Simulation summary

cattierite (cobalt disulphide) was studied in r²SCAN+D3, where its E_f equals -0.51 eV per atom. Experimentally, CoS2 (Pa-3) has a formation enthalpy of -153.1 kJ/mol (298 K).